tetragonal MnSn2 (space group I4/mcm), biaxial ε∥ = -0.75%, (100) plane
functional: LDA (VWN)
magnetic moment per atom: 0.62 μB/atom

La2YAl3O9 (space group P-3m1), +1.6% uniaxial strain along [11-20]
functional: DFT (PBE)
average volume per atom: 10.9 Å³/atom

elpasolite K2NaAlF6, biaxial ε∥ = -2%, (111) plane
functional: PET-MAD-S 1.6 (machine-learned potential)
strain energy per atom: 3.437 meV atom⁻¹
avg. in-plane stress (+ = tension): -2.157 GPa

GeSc2SeTe3 (space group Imm2), +4.5% biaxial strain in the (100) plane, other dimensions held
functional: HSE06 hybrid DFT
calculated lowest direct bandgap: 1.363 eV

PbTiO2S (space group P4/mmm), at 7.5 GPa
functional: DFT (PBEsol)
relative volume variation: -5.285 %

rock-salt RbCl (space group Fm-3m)
functional: DFT (PBEsol)
remark: without LO-TO splitting
highest-frequency Γ mode without LO–TO splitting: 113 cm^-1
expt.: RbCl (Fm-3m): highest zone-centre phonon = 118 cm⁻¹ (film, far-infrared transmission)

tetragonal Mg2CaSn2S5 (space group I4/mmm)
functional: SevenNet-0 (machine-learned potential)
minimum optical phonon frequency ω_min at the Γ point (imaginary modes negative): 27.07 cm^-1

tetragonal Ru2Co3Au3 (space group P4mm), [100] axis strained uniaxially by +2%
functional: MS2
remark: doubtful: the cells may be in different spin or electronic states, so their differences needn't come from the stated change
magnetic moment per atom: 1.07 μB/atom